Crystal & Symmetry & Case & Theory & Result & experiment \\
\hline
La4Cu6MnS10 & P-1 & - & HSEsol & calculated least direct gap 2.45 eV & - \\
L12 LuPt$_3$ & #221 & - & vdW-DF3-opt2 & lattice constant a 4.054 Å & a = 4.027 Å (X-ray powder diffraction) \\
orthorhombic BiNbO$_4$ & - & - & revPBE+D3 & formation energy -2.03 eV per atom & - \\
Ru2Si3 & Pbcn & - & BEEF-vdW & volume 14.0 Å³ per atom & volume 13.45 Å³/atom (diffraction) \\
barium cobalt tungsten oxide Ba2CoWO6 & Fm-3m, No. 225 & - & DFT-LDA & formation energy -2.64 eV per atom & - \\
MoSi2-type Hf$_2$Cu & #139 & - & rVV10 & volume 19.0 Å³ per atom & volume 18.64 Å³/atom (diffraction) \\
Cs2CdGe3S8 & P212121 & - & r²SCAN & volume 30.0 Å³ per atom & volume 28.32 Å³/atom (293 K, diffraction) \\
double perovskite Cs$_2$NaFeCl$_6$ & #225 & - & LAK & formation energy -1.97 eV per atom & - \\
La5Ge3 & P63/mcm & - & r²SCAN & lattice constant a 9.019 Å; lattice constant c 6.975 Å & a = 8.96, c = 6.8 Å (hexagonal) \\
zinc-blende InAs & F-43m & - & rev-vdW-DF2 & isotropic shear modulus 25.0 GPa; isotropic Young's modulus 64.4 GPa; isotropic Poisson's ratio 0.289; elastic constant C11 72.3 GPa; elastic constant C12 40.0 GPa; elastic constant C13 40.0 GPa & shear modulus 28 GPa, Young's modulus 76 GPa (polycrystal), Poisson's ratio 0.3, C11 83.29 GPa (single crystal, 293 K), C12 45.3 GPa (cubic ZnS structure) \\
CrC6O6 & Pnma & - & rev-vdW-DF2 & volume 15.1 Å³ per atom & volume 14.88 Å³/atom (11 K, diffraction) \\
alpha-MnSO$_4$ & - & - & HSE & lattice constant a 5.279 Å; lattice constant b 8.133 Å; lattice constant c 6.887 Å & a = 5.267, b = 8.046, c = 6.848 Å (diffraction, on the paper's own axes) \\
CaNb2O6 & Pbcn & - & revTPSS & lattice constant a 15.059 Å; lattice constant b 5.778 Å; lattice constant c 5.228 Å & a = 14.986, b = 5.748, c = 5.225 Å (powder, X-ray diffraction, on the paper's own axes) \\
monoclinic Li$_2$In$_2$SiS$_6$ & #9 & structure from r2SCAN relaxation & B3LYP & calculated band gap 3.56 eV & band gap 3.61 eV \\
orthorhombic CuSe$_3$Br & #53 & - & GGA-PBEsol & isotropic shear modulus 11.2 GPa; isotropic Young's modulus 28.4 GPa; isotropic Poisson's ratio 0.272; elastic constant C11 74.8 GPa; elastic constant C12 10.4 GPa; elastic constant C13 21.3 GPa & - \\
chalcopyrite ZnGeAs$_2$ & #122 & - & B3LYP & Debye temperature 329 K & Debye temperature 263 K (from elastic constants) \\